First-principles data

SnGe3 [P-4m2], +1% biaxial strain in the (100) plane / DFT (LDA) (remark: without LO-TO splitting) / ω_max(Γ) 260 cm-1
rhombohedral barium titanate [R3m, No. 160], +2% uniaxial strain along [0001] / DFT-PBE (remark: without LO-TO splitting) / ω_max(Γ) 563 cm-1 [measured: unstrained BaTiO3 (R3m): highest zone-centre phonon = 522 cm⁻¹ (single crystal, Raman scattering)]
2H-tungsten diselenide, at 6 GPa / PBE+D3(BJ) (remark: without LO-TO splitting) / ω_max(Γ) 317 cm-1 [measured: WSe2 (P63/mmc) at ambient pressure: highest zone-centre phonon = 310 cm⁻¹ (resonant Raman scattering)]
zinc-blende MgSe [F-43m] / DFT-PBEsol (remark: without LO-TO splitting) / ω_max(Γ) 270 cm-1
VSe2 (vanadium diselenide), sheet / DFT-r2SCAN (remark: without LO-TO splitting) / ω_max(Γ) 357 cm-1
VWO5 [Amm2, No. 38] / SevenNet-0 (machine-learned potential) (remark: without LO-TO splitting) / ω_max(Γ) 742 cm-1
Cs2SiF6 (cesium hexafluorosilicate) [Fm-3m, No. 225] / DFT-PBEsol (remark: without LO-TO splitting) / ω_max(Γ) 710 cm-1 [measured: highest zone-centre phonon = 723 cm⁻¹ (powder, infrared absorption in Nujol mull)]
TaVIr2 [P4/mmm, No. 123] / PET-OMat-S (machine-learned potential) (remark: without LO-TO splitting) / ω_max(Γ) 277 cm-1
FeTeSe [Pmn21, No. 31] / DFT-PBEsol (remark: without LO-TO splitting) / ω_max(Γ) 296 cm-1
NiCuAl [I4mm, No. 107] / PET-OMat-S (machine-learned potential) (remark: without LO-TO splitting) / ω_max(Γ) 302 cm-1
ordered Ge0.5Si0.5C [P3m1, No. 156], +3.6% biaxial strain in the (11-20) plane, other dimensions held / DFT-PBEsol (remark: without LO-TO splitting) / ω_max(Γ) 715 cm-1
GdCrGe3 [P63/mmc, No. 194] / PET-OMat-S (machine-learned potential) (remark: without LO-TO splitting) / ω_max(Γ) 308 cm-1
PbTi2GeO6 [P4mm, No. 99] / DFT-PBEsol (remark: without LO-TO splitting) / ω_max(Γ) 791 cm-1
AsSbSeTe2 [R3m, No. 160] / PET-OMAD-S+D3(BJ) (machine-learned potential) (remark: without LO-TO splitting) / ω_max(Γ) 194 cm-1
ordered Ta0.5Nb0.5Mo [Cmm2, No. 35] / MACE-MPA-0 (machine-learned potential) (remark: without LO-TO splitting) / ω_max(Γ) 230 cm-1
ScSbO4 [Cmmm, No. 65], +1.8% shear strain between [001] and [010] / DFT-PBE (remark: without LO-TO splitting) / ω_max(Γ) 731 cm-1
B4AsPN2 [P-42m, No. 111] / PET-OMAD-S (machine-learned potential) (remark: without LO-TO splitting) / ω_max(Γ) 968 cm-1
NiHg4 [Im-3m, No. 229], at 4.5 GPa / PET-OMat-S (machine-learned potential) (remark: without LO-TO splitting) / ω_max(Γ) 227 cm-1
hexagonal cadmium selenide / SevenNet-l3i5 (machine-learned potential) (remark: without LO-TO splitting) / ω_max(Γ) 171 cm-1
half-Heusler ZrCoAs / PET-OMat-S (machine-learned potential) (remark: without LO-TO splitting) / ω_max(Γ) 246 cm-1
Ca4PBiO [I4mm] / DFT-PBE (remark: without LO-TO splitting) / ω_max(Γ) 353 cm-1
TaTi2N3 [Cm, No. 8] / MACE-MPA-0 (machine-learned potential) (remark: without LO-TO splitting) / ω_max(Γ) 552 cm-1
HgSiNP [P3m1, No. 156], +1.5% uniaxial strain along [11-20] / DFT-PBE (remark: without LO-TO splitting) / ω_max(Γ) 911 cm-1
Zn8S3Se3Te2 [P3m1, No. 156] / DFT (LDA) (remark: without LO-TO splitting) / ω_max(Γ) 337 cm-1